Simulation summary

According to DFT-PBEsol, SrO (P6_3/mmc) (starting from the P63/mmc structure) has a volume of 19.8 Å³/atom. In the lab, SrO (Fm-3m) shows a volume of 17.01 Å³/atom (diffraction). According to DFT-PBEsol, KAg2SbSe4 (I-42m) has an energy of formation of -0.31 eV/atom. At the rev-vdW-DF2 level, Si4C3Ge (Pmm2) shows a volume of 12.5 Å³/atom. According to PET-OMAD-S (machine-learned potential), BeAg2GeTe3Se (P1) (same cell size and shape as BeAg2SnTe3Se) (remark: without LO-TO splitting) has a top optical phonon of 421 cm-1. According to DFT (r2SCAN), ordered Cs0.5Rb0.5K0.75Na0.25S (Fmm2) has a lattice constant a of 10.06 Å, a lattice constant b of 10.07 Å, a lattice constant c of 15.98 Å, a density of 2.892 g/cm³ and a mean distance to the nearest neighbour of 3.127 Å. According to DFT (r2SCAN), AuAgBi4 (P4/mmm) has a density of states within about 0.2 eV of the Fermi level of 0.325 states/eV per atom. According to hybrid DFT (HSE06), Mg2CdS2Se (Cmc2_1) has a computed smallest direct gap of 3.409 eV. According to MN12-SX, ScTaO4 (I41md) (on the lattice of GaTaO4) has a computed smallest direct gap of 5.548 eV. At the DFT-PBEsol level, Ni5Sn (R32) (remark: without LO-TO splitting) shows a top optical phonon of 284 cm-1. At the DFT-PBEsol level, B3AlN3As (Cm) shows a bulk modulus of 228 GPa. According to rVV10, MgBi2Te4 (R-3m) (+2.4% shear strain between [0001] and [1-100]) (remark: without LO-TO splitting) has a top optical phonon of 195 cm-1. At the rMS-RPBEl level, HfSi5C6 (R3) (ε_biax = -1.5% in the (0001) plane) shows an energy relative to the unstrained cell of 7.990 meV/atom and a mean in-plane stress, positive in tension of -7.600 GPa. According to DFT (r2SCAN), ordered K0.5Na0.5NbO3 (Pm) (ε_biax = -0.75% in the (001) plane) has a static permittivity of 62.7. In the lab, unstrained K0.5Na0.5NbO3 (alloy, Amm2) shows a static permittivity of 420 (ceramic, at 1 kHz, hot-pressed). According to DFT (r2SCAN), BaMgCd (P-6m2) has a lowest optical phonon at the zone centre (negative if imaginary) of 77.04 cm⁻¹. At the hybrid DFT (HSE06) level, EuCuGe3 (I4mm) shows a volume of 19.8 Å³/atom. At the hybrid DFT (HSE06) level, Pb5SSe3Te (I4mm) (-1.5% uniaxial strain along [001]) shows a computed smallest direct gap of 0.721 eV, an energy relative to the unstrained cell of 1.124 meV/atom and a uniaxial stress, positive in tension of -0.853 GPa. According to DFT-PBEsol, scheelite LaNbO4 has a static permittivity of 18.2. In the lab, LaNbO4 (C2/c) shows a static permittivity of 19.3 (microwave dielectric ceramic). According to DFT (r2SCAN), TiNb2Mo (Fm-3m) (remark: without LO-TO splitting) has a top optical phonon of 235 cm-1. At the DFT-PBEsol level, SrScGa (P4/nmm) shows a density of 4.046 g/cm³, a mean distance to the nearest neighbour of 2.924 Å, a lattice constant a of 4.798 Å, a lattice constant c of 7.213 Å and a mean distance from the Ga site to its 4 nearest neighbours of 2.789 Å. At the DFT (r2SCAN) level, NbWSi (Fmmm) shows an electron-phonon coupling constant λ of 0.764 and an electrons' mean free path at 300 K of 2.676 nm. At the EAM (force field) level, TiAg (Pmma) (ε_biax = -2.4% in the (010) plane) shows a lowest optical phonon at the zone centre (negative if imaginary) of 76.57 cm⁻¹. At the MACE-MPA-0+D3(BJ) (machine-learned potential) level, Hf2Sn3S10 (P-3m1) shows a lowest optical phonon at the zone centre (negative if imaginary) of 15.81 cm⁻¹. At the HISS level, Ti3N4 (R-3m) shows a computed band gap of 0.97 eV. As measured, Ti3N4 (phase not stated) has an optical gap of 0.93 eV. At the vdW-DF3-opt1 level, ordered Cs0.5Li0.5CuBr2 (I222) shows an energy of formation of -1.17 eV/atom.